Relaxed structures from a DFT study of Te on Se's site in GeSe (Pnma)

They can include metastable forms and reference structures, such as a clean host or a free molecule. Learned potentials proposed many of the starting structures, and made any amorphous part.

A periodic cell (Ge24Se23Te), relaxed in r2SCAN+rVV10:
48
Lattice="0 -3.7969 -9.0978 0 -11.3908 0 -10.9665 0 -4.5489" pbc="T T T"
Se -9.28 -12.302 -11.465
Se -9.305 -8.524 -11.483
Se -9.284 -4.753 -11.477
Ge -6.793 -12.183 -10.923
Ge -6.792 -4.812 -10.931
Ge -6.829 -8.497 -10.843
Ge -1.307 -12.355 -9.606
Ge -1.336 -8.561 -9.589
Ge -1.318 -4.764 -9.592
Se -7.16 -10.386 -9.167
Se -7.159 -6.623 -9.17
Te -7.095 -2.804 -9.117
Se -3.774 -12.387 -9.021
Se -3.812 -8.589 -9.029
Se -3.782 -4.8 -9.028
Ge -9.643 -10.435 -8.601
Ge -9.641 -6.631 -8.595
Ge -9.744 -2.838 -8.508
Ge -4.137 -10.5 -7.35
Ge -4.143 -6.7 -7.35
Ge -4.124 -2.912 -7.349
Se -9.331 -12.29 -6.875
Se -9.299 -8.535 -6.929
Se -9.316 -4.76 -6.88
Se -1.657 -10.465 -6.726
Se -1.662 -6.67 -6.733
Se -1.636 -2.869 -6.73
Ge -6.844 -12.28 -6.293
Ge -6.824 -8.505 -6.293
Ge -6.817 -4.71 -6.301
Ge -1.319 -8.56 -5.054
Ge -1.327 -4.766 -5.053
Ge -1.323 -12.357 -5.046
Se -7.164 -10.395 -4.597
Se -7.194 -6.615 -4.64
Se -7.164 -2.817 -4.644
Se -3.793 -12.384 -4.484
Se -3.793 -8.588 -4.482
Se -3.799 -4.793 -4.491
Ge -9.661 -6.633 -4.061
Ge -9.646 -2.842 -4.061
Ge -9.632 -10.424 -4.027
Ge -4.137 -10.497 -2.805
Ge -4.131 -6.696 -2.807
Ge -4.148 -2.902 -2.819
Se -1.666 -10.466 -2.178
Se -1.654 -6.662 -2.18
Se -1.667 -2.874 -2.173

A periodic cell (Ge48Se47Te), relaxed in r2SCAN+rVV10:
96
Lattice="-10.9665 0 9.0978 10.9665 0 9.0978 0 11.3908 9.0978" pbc="T T T"
Se -1.622 0.936 2.326
Ge -1.357 2.834 4.024
Te 3.927 0.959 4.547
Ge 1.345 4.758 5.071
Ge 1.245 0.956 5.16
Ge -4.138 0.938 6.292
Se 1.59 2.882 6.812
Se 1.621 6.653 6.766
Se -1.638 0.937 6.88
Se -1.632 4.735 6.872
Ge 4.099 2.87 7.352
Ge -1.359 2.84 8.575
Ge -1.353 6.633 8.573
Se 3.859 0.955 9.036
Se -7.099 0.955 9.055
Se -3.859 2.84 9.149
Se 7.116 2.837 9.142
Se 3.849 4.763 9.062
Se -3.855 6.638 9.144
Ge -9.597 0.958 9.612
Ge 1.357 0.957 9.616
Ge 1.346 4.756 9.63
Ge 1.34 8.541 9.617
Ge 6.845 0.938 10.842
Ge -4.119 4.738 10.849
Ge 6.843 4.732 10.844
Ge -4.121 8.533 10.844
Ge -4.117 0.939 10.852
Se 1.628 2.85 11.319
Se -9.338 2.866 11.308
Se 1.617 6.651 11.332
Se 1.629 10.439 11.308
Se -1.617 0.937 11.416
Se -1.616 4.741 11.418
Se -1.622 8.534 11.422
Ge -6.834 2.977 11.815
Ge 4.134 10.334 11.813
Ge 4.128 2.849 11.899
Ge 4.117 6.625 11.896
Ge -6.851 6.68 11.896
Ge -1.325 2.838 13.113
Ge -1.35 6.636 13.122
Ge -1.356 10.431 13.126
Se 3.858 0.954 13.601
Se 3.855 4.737 13.601
Se -7.114 4.784 13.59
Se 3.854 8.518 13.587
Se -7.112 8.564 13.601
Se -3.819 2.847 13.689
Se 7.107 2.837 13.693
Se -3.853 6.635 13.693
Se 7.114 6.634 13.691
Se -3.859 10.433 13.693
Ge 1.353 0.958 14.175
Ge 1.353 4.746 14.171
Ge 1.347 8.548 14.171
Ge -4.099 0.938 15.384
Ge -4.114 4.732 15.394
Ge 6.837 4.737 15.394
Ge -4.128 8.529 15.393
Ge 6.851 8.533 15.391
Se 1.629 2.853 15.878
Se 1.621 6.651 15.863
Se 1.588 10.422 15.913
Se -1.599 0.937 15.97
Se -1.617 4.736 15.972
Se -1.631 8.532 15.97
Se 9.348 8.531 15.971
Ge 4.129 2.858 16.448
Ge -6.846 6.646 16.442
Ge 4.121 6.659 16.441
Ge -6.837 10.446 16.448
Ge 4.099 10.436 16.45
Ge -1.346 2.837 17.671
Ge -1.353 6.635 17.671
Ge -1.361 10.426 17.677
Ge 9.619 10.428 17.673
Se 3.847 4.763 18.135
Se -7.119 8.537 18.136
Se -3.856 6.63 18.24
Se 3.85 8.537 18.16
Se -3.861 10.431 18.247
Se 7.115 10.432 18.241
Ge 1.34 4.762 18.712
Ge 1.348 8.547 18.728
Ge -4.12 8.527 19.943
Se 1.616 6.651 20.429
Se 1.63 10.454 20.416
Se -1.624 4.734 20.518
Se -1.617 8.528 20.516
Ge 4.13 10.456 20.995
Ge -1.35 6.631 22.218
Ge -1.326 10.429 22.213
Se -3.821 10.423 22.786
Ge 1.352 8.559 23.271
Se 1.629 10.453 24.976

A periodic cell (Ge24Se23Te), relaxed in HSE06:
48
Lattice="0 -3.7969 -9.0978 0 -11.3908 0 -10.9665 0 -4.5489" pbc="T T T"
Se -9.276 -12.296 -11.463
Se -9.3 -8.524 -11.481
Se -9.283 -4.743 -11.482
Ge -6.803 -12.18 -10.901
Ge -6.807 -4.81 -10.912
Ge -6.836 -8.493 -10.834
Ge -1.312 -12.363 -9.611
Ge -1.339 -8.565 -9.599
Ge -1.321 -4.768 -9.601
Se -7.165 -10.374 -9.16
Se -7.161 -6.624 -9.159
Te -7.081 -2.808 -9.104
Se -3.774 -12.384 -9.034
Se -3.806 -8.6 -9.036
Se -3.78 -4.801 -9.032
Ge -9.639 -10.428 -8.589
Ge -9.636 -6.629 -8.592
Ge -9.732 -2.831 -8.508
Ge -4.13 -10.505 -7.358
Ge -4.134 -6.707 -7.364
Ge -4.116 -2.909 -7.363
Se -9.328 -12.29 -6.873
Se -9.296 -8.527 -6.924
Se -9.315 -4.754 -6.883
Se -1.661 -10.467 -6.731
Se -1.667 -6.673 -6.734
Se -1.646 -2.879 -6.727
Ge -6.848 -12.277 -6.287
Ge -6.833 -8.503 -6.28
Ge -6.833 -4.707 -6.289
Ge -1.325 -12.36 -5.056
Ge -1.321 -8.565 -5.061
Ge -1.328 -4.774 -5.054
Se -7.166 -10.397 -4.587
Se -7.197 -6.61 -4.63
Se -7.166 -2.808 -4.633
Se -3.792 -12.392 -4.491
Se -3.789 -8.589 -4.489
Se -3.798 -4.794 -4.504
Ge -9.66 -6.628 -4.057
Ge -9.642 -2.839 -4.055
Ge -9.632 -10.414 -4.027
Ge -4.129 -10.499 -2.817
Ge -4.125 -6.696 -2.819
Ge -4.136 -2.91 -2.825
Se -1.669 -10.47 -2.183
Se -1.661 -6.67 -2.181
Se -1.668 -2.877 -2.178

A periodic cell (Ge24Se23Te), relaxed in DD-RSH-CAM:
48
Lattice="0 -3.7969 -9.0978 0 -11.3908 0 -10.9665 0 -4.5489" pbc="T T T"
Se -9.276 -12.297 -11.461
Se -9.3 -8.525 -11.479
Se -9.283 -4.743 -11.48
Ge -6.793 -12.178 -10.905
Ge -6.797 -4.81 -10.915
Ge -6.827 -8.492 -10.834
Ge -1.301 -12.362 -9.609
Ge -1.329 -8.565 -9.597
Ge -1.31 -4.768 -9.599
Se -7.165 -10.374 -9.158
Se -7.161 -6.623 -9.156
Te -7.082 -2.806 -9.097
Se -3.773 -12.385 -9.037
Se -3.807 -8.6 -9.04
Se -3.779 -4.802 -9.036
Ge -9.649 -10.429 -8.592
Ge -9.647 -6.629 -8.594
Ge -9.749 -2.832 -8.507
Ge -4.139 -10.505 -7.358
Ge -4.144 -6.708 -7.363
Ge -4.124 -2.91 -7.363
Se -9.329 -12.289 -6.87
Se -9.296 -8.528 -6.923
Se -9.315 -4.755 -6.88
Se -1.66 -10.467 -6.733
Se -1.667 -6.673 -6.736
Se -1.645 -2.878 -6.729
Ge -6.839 -12.275 -6.287
Ge -6.823 -8.502 -6.281
Ge -6.822 -4.706 -6.29
Ge -1.314 -12.36 -5.054
Ge -1.311 -8.564 -5.059
Ge -1.318 -4.774 -5.053
Se -7.167 -10.396 -4.582
Se -7.198 -6.61 -4.627
Se -7.166 -2.808 -4.63
Se -3.791 -12.393 -4.494
Se -3.789 -8.59 -4.493
Se -3.797 -4.796 -4.508
Ge -9.672 -6.628 -4.058
Ge -9.652 -2.84 -4.058
Ge -9.643 -10.415 -4.028
Ge -4.139 -10.5 -2.817
Ge -4.134 -6.697 -2.819
Ge -4.146 -2.912 -2.825
Se -1.669 -10.469 -2.185
Se -1.661 -6.67 -2.182
Se -1.668 -2.877 -2.18
